Simulation summary

compound	symmetry	system	functional	remark	result	experiment
rhombohedral Pt4LaRb	R-3m	-	r²SCAN	-	average volume per atom 20.5 Å³/atom	-
tetragonal Pt4CsP3	P4/mmm	(001) surface	r2SCAN+rVV10	-	electron work function 4.65 eV	-
Si: the Si(001) surface with 1 N, 1 O and 1 Si added, structure adb1c7	-	-	r²SCAN	-	energy relative to the starting structure -1.51 eV	-
CH3/Ge1Si1/H slab (ε = +1.5%, p = 8.5×10¹² cm⁻²)	-	-	LDA (charged gate)	-	energy-gap Stark shift 12 meV	-
Li2WO4	Fd-3m	-	r²SCAN	-	average volume per atom 10.8 Å³/atom	Li2WO4 (C2/c): volume 10.36 Å³/atom (diffraction)
RbBF4	P42/nmc	-	an estimate of Eu²⁺'s light (r2SCAN+U ΔSCF and a learned potential's force constants, scaled to measurement)	-	predicted 5d → 4f emission energy Eem of Eu²⁺ 3.59 eV	-
cubic AuPtBa2	Fm-3m	(211) surface	r²SCAN	-	electron work function 2.18 eV	-
anti-CdCl2-type Cs2O	-	-	r2SCAN+rVV10	-	magnetic moment per atom 0.00 μ_B/atom	-
tetragonal AlTi5Sb2	I4/mcm	-	r²SCAN	-	magnetic moment per atom 0.00 μ_B/atom	-
rhombohedral MnNa2TeO6	R3	-	r2SCAN+U	the magnetic order is undecided	magnetic moment per atom 0.30 μ_B/atom	-
hexagonal Hg4OF6	P6_3mc	-	r²SCAN	-	magnetic moment per atom 0.00 μ_B/atom	-
tetragonal BiPd2Dy5	I4/mcm	-	r²SCAN	-	average volume per atom 25.9 Å³/atom	-